Computed values

| Formula | Space group | System | Method | Volume [Å3/atom] | observed |
|---|---|---|---|---|---|
| Rh2O3 | R-3c | +3% biaxial strain in the (0001) plane | DFT (PBEsol) | 10.7 | - |
| Sn6S5Se | Amm2 | (001) in-plane biaxial strain of -1% | rev-vdW-DF2 | 24.2 | - |
| Ca6AgIn | P-6m2 | - | DFT (PBEsol) | 31.2 | - |
| WSeO6 | Pmm2 | - | DFT (PBEsol) | 13.4 | - |
| ScInO3 | R-3 | - | MACE-MPA-0 (machine-learned potential) | 12.6 | - |
| Mg4ZnCdO6 | Pm | (001) in-plane biaxial strain of -0.5% | DFT (r2SCAN) | 10.0 | - |
| Sr2CeSnO6 | P4/mmm | - | PET-OMat-S+D3(BJ) (machine-learned potential) | 15.3 | - |
| ZrNb3N4 | R-3m | at 2 GPa | PET-OMAD-S (machine-learned potential) | 10.7 | - |
| MgZnSn2O6 | R3 | - | DFT (PBEsol) | 11.4 | - |
| willemite-II silicon nitride | - | under uniaxial strain of -3% in the [001] direction | DFT (PBE) | 9.7 | unstrained Si3N4 (P63/m): volume = 10.39 Å³/atom (150 K, diffraction) |
| TaNb3S8 | P2/m | (001) in-plane biaxial strain of -0.75% | DFT (PBEsol) | 18.8 | - |
| CdGa2SiO6 | P-3m1 | - | PBE+D3(BJ) | 11.5 | - |
| magnesium telluride | P63/mmc | - | PET-MAD-S 1.6 (machine-learned potential) | 31.8 | MgTe (P63mc): volume = 33.00 Å³/atom (diffraction) |
| Ge5S2Se3 | C2/m | - | DFT (PBEsol) | 20.4 | - |
| Ru2PtNi2Si10 | R3m | - | DFT (r2SCAN) | 14.3 | - |
| IrPtAl2 | P4/mmm | (001) in-plane biaxial strain of +1% | SevenNet-0 (machine-learned potential) | 14.2 | - |